Crystal & Symmetry & System & Method & Volume [Å³/atom] & expt. \\
\hline
hexagonal InAlO$_{3}$ & P6$_{3}$/mmc, #194 & uniaxially strained by +0.5% along [0001] & DFT (PBEsol) & 11.0 & - \\
MoSeS & C2/m & +2% biaxial strain in the (100) plane & r2SCAN+D3(BJ) & 19.9 & - \\
monoclinic ordered NbAs$_{0.75}$P$_{0.25}$ & C2, #5 & -1.6% equibiaxial strain in (010) & DFT (r2SCAN) & 16.9 & - \\
YF3 & Pnma & +3% biaxial strain in the (001) plane & DFT (PBE) & 12.7 & unstrained YF3 (Pnma): volume = 11.95 Å³/atom (diffraction) \\
trigonal Cr$_{2}$WAlN$_{4}$ & P3m1, #156 & - & MACE-MPA-0 (machine-learned potential) & 8.9 & - \\
tetragonal PbTi$_{2}$SnO$_{6}$ & P4/mmm, #123 & - & SevenNet-l3i5 (machine-learned potential) & 12.5 & - \\
cubic Ba$_{2}$TiSnO$_{6}$ & Fm$\bar{3}$m, #225 & P = 8 GPa & DFT (PBEsol) & 12.7 & - \\
cubic VMn & Pm$\bar{3}$m, #221 & - & PET-OMat-S (machine-learned potential) & 11.9 & volume = 12.19 Å³/atom (diffraction) \\
SiGe5N8 & Pm & - & PET-OMAD-S (machine-learned potential) & 12.0 & - \\
rock-salt ScN & Fm-3m & - & DFT (PBE) & 11.5 & volume = 10.94 Å³/atom (diffraction) \\
orthorhombic ordered Ga$_{0.5}$Al$_{0.25}$In$_{0.25}$Sb & Pmm2, #25 & uniaxially strained by +1.5% along [010] & DFT (PBE) & 32.0 & - \\
tetragonal MgVPCl & P4/mmm, #123 & -1.5% equibiaxial strain in (001) & DFT (PBE) & 17.3 & - \\
Ga4Sb3As & Cm & - & DFT (PBE) & 28.4 & - \\
hexagonal YMg$_{3}$Si$_{2}$ & P6/mmm, #191 & - & DFT (PBE) & 20.7 & - \\
1T-titanium diselenide & - & -2% equibiaxial strain in (0001) & r2SCAN+D3(BJ) & 21.2 & unstrained TiSe2 (P-3m1): volume = 21.80 Å³/atom (diffraction) \\
orthorhombic K$_{5}$RbS$_{6}$ & Amm2, #38 & -1.5% equibiaxial strain in (100) & PBE+D3 & 30.6 & - \\
monoclinic CdHgZnS$_{3}$ & Cm, #8 & - & DFT (r2SCAN) & 23.5 & - \\
Cu3Pd3Sb2 & I-4m2 & - & DFT (PBEsol) & 15.1 & - \\
GeSn4S2Te3 & I4mm & at 1.5 GPa & SevenNet-l3i5 (machine-learned potential) & 28.1 & - \\
Ge3Si3N8 & Imm2 & +2.25% biaxial strain in the (100) plane & DFT (PBE) & 9.7 & - \\
trigonal HfSSe & P$\bar{3}$m1, #164 & - & rev-vdW-DF2 & 23.6 & - \\
B2 RuTa & Pm-3m & - & BLYP & 16.6 & volume = 16.19 Å³/atom (diffraction) \\
orthorhombic PbSiGe$_{2}$ & Pmm2, #25 & uniaxially strained by +3% along [100] & rev-vdW-DF2 & 27.6 & - \\
orthorhombic SrAl$_{2}$HfO$_{6}$ & Imm2, #44 & +0.8% equibiaxial strain in (001) & MACE-MPA-0 (machine-learned potential) & 10.7 & - \\
monoclinic VMoGe$_{4}$ & P2$_{1}$/m, #11 & uniaxially strained by -1% along [100] & DFT (PBE) & 16.0 & - \\
monoclinic PtAg$_{3}$ & P2/m, #10 & - & rSCAN & 16.7 & - \\
rhombohedral InSbNi$_{2}$O$_{6}$ & R3, #146 & +1% equibiaxial strain in (0001) & MACE-MPA-0 (machine-learned potential) & 11.6 & - \\
In5AlAs4N2 & Pmm2 & - & optB88-vdW & 23.4 & - \\
cubic ordered Ba$_{0.5}$Sr$_{0.5}$Zr$_{0.5}$Hf$_{0.5}$O$_{3}$ & F$\bar{4}$3m, #216 & - & MACE-MPA-0 (machine-learned potential) & 14.8 & - \\
hexagonal ordered Co$_{2}$Ge$_{0.5}$Sn$_{0.5}$ & P$\bar{6}$m2, #187 & P = 7.5 GPa & DFT (r2SCAN) & 11.9 & - \\
ZnSiO3 & Ibam & -0.75% uniaxial strain along [100] & DFT (PBEsol) & 14.0 & unstrained ZnSiO3 (C2/c): volume = 11.05 Å³/atom (diffraction) \\
rhombohedral As$_{8}$Se$_{9}$ & R$\bar{3}$m, #166 & - & PBE+D3(BJ) & 22.1 & - \\